In the lab, unstrained ZrNi2Si2 (I4/mmm) shows a volume of 13.61 Å³/atom (diffraction). PET-OMAD-S (machine-learned potential) predicts that ZrNi2Si2 (I4/mmm) (+1.5% uniaxial strain along [001]) has a V/N of 13.4 A^3/atom.

TASK predicts that hafnium nitride iodide (P4/nmm) (keeping the ThNI lattice) has a calculated band gap of 1.76 eV.

HSE06 hybrid DFT predicts that SnPb2S2I2 (C2/m) has a V/N of 35.1 A^3/atom.

optB88-vdW gives KInSe2 (P-3m1) a ΔEf of -0.90 eV atom⁻¹.

r2SCAN meta-GGA gives CsBaF3 (R3c) a calculated minimum vertical band gap of 6.464 eV.

DFT (PBEsol) predicts that Hf2SiN (P63/mmc) (remark: without LO-TO splitting) has a highest Γ-point phonon frequency of 541 cm-1.

DFT (PBEsol) gives Ba2Ta2O7 (C2/m) (remark: doubtful) a me* of 1.74 m_e.

r2SCAN meta-GGA predicts that Na2In3Cl5 (C2/m) (remark: doubtful: two programs disagree under PBEsol) has a lattice parameter a of 13.71 angstrom and a unit-cell edge length c of 11.16 angstrom.

HSE06 hybrid DFT predicts that LuTa2Ru3 (P4/mmm) has a ΔEf of -0.62 eV atom⁻¹.

PET-OMat-S (machine-learned potential) predicts that Hf4AuC2As (P-6m2) has a ΔEf of -0.88 eV atom⁻¹.

PET-MAD-S 1.6 (machine-learned potential) predicts that Sr2BN2H (R-3m) (remark: without LO-TO splitting) has a highest Γ-point phonon frequency of 1721 cm-1.

DFT-LDA predicts that Ga3AlAs2Sb2 (P3m1) has a ΔEf of -0.24 eV atom⁻¹.

HSE06+D3 gives tetrachlorogermane (I-42m) a calculated band gap of 5.86 eV.

DFT (PBEsol) gives In3AlSbAs3 (Cm) a lowest zone-center optical phonon frequency (negative if imaginary) of 36.31 cm-1.

r2SCAN meta-GGA predicts that sodium tetraselenophosphate (Pmn2_1) (keeping the Ag3PSe4 lattice) (remark: without LO-TO splitting) has a highest Γ-point phonon frequency of 464 cm-1.

r2SCAN meta-GGA predicts that MoW2 (Cmme) has a λep of 0.317 and an electronic mean free path at room temperature of 15.33 nm.

r2SCAN meta-GGA predicts that MgBePb2P2As2 (P1) has a V/N of 24.8 A^3/atom.

RS-DDH gives CaAs2S4 (R-3m) a calculated band gap of 1.56 eV.

r2SCAN meta-GGA predicts that NaCaLaBr6 (P3) ((11-20)-plane biaxial strain: -1.5%) has a unit-cell edge length c of 4.505 angstrom, a crystallographic density Dx of 4.501 g/cc, an average nearest-neighbour interatomic distance of 3.037 angstrom, a shortest Ca–neighbor distance in the first coordination shell of 3.078 angstrom, a longest center-to-vertex distance in the Ca coordination polyhedron of 3.273 angstrom and a (11-20) out-of-plane strain of 1.739 %.

HSE06 hybrid DFT predicts that Pd3Cd (Pmm2) has a V/N of 16.0 A^3/atom.

HSE06 hybrid DFT gives Mg6S2Te3Se (Cm) a me* of 0.23 m_e.

DFT (PBEsol) predicts that TiNbMo2O6 (R3) has a net spin moment of 0.07 μ_B/atom.

BEEF-vdW gives HfCo2Ag (P4/mmm) (keeping the HfCo2Cu lattice) a lowest zone-center optical phonon frequency (negative if imaginary) of 128.4 cm-1.

r2SCAN meta-GGA gives Ti2GaC (R3m) a lattice parameter a of 3.059 angstrom, a unit-cell edge length c of 20.20 angstrom, a crystallographic density Dx of 5.402 g/cc and an average nearest-neighbour interatomic distance of 2.284 angstrom.

HSE06 hybrid DFT gives anhydrous calcium sulfate (I4_1/amd) a calculated band gap of 7.97 eV.

DFT-LDA gives Hf3S5Se (R3) a ΔEf of -1.65 eV atom⁻¹.

r2SCAN+D3(BJ) predicts that 2H-WS2 (P63/mmc) (at 4.5 GPa) has a ΔV/V0 of -6.580 %.

HSE06 hybrid DFT gives Hg2Mg2Se3Te (P-4m2) a V/N of 29.2 A^3/atom.

r2SCAN meta-GGA predicts that SrLaPd2As2 (P-3m1) has a ρ0 × λ (∥ c) of 1357 10⁻¹⁶ Ω m².

r2SCAN50 gives SbCrF6 (R-3) a V/N of 15.4 A^3/atom.

HSE06+D3 gives krypton (Pm-3n) (under 6 GPa) (remark: without LO-TO splitting) a highest Γ-point phonon frequency of 173 cm-1.

DFT (PBEsol) gives MgCd2Hg3Te6 (P3m1) a V/N of 34.2 A^3/atom.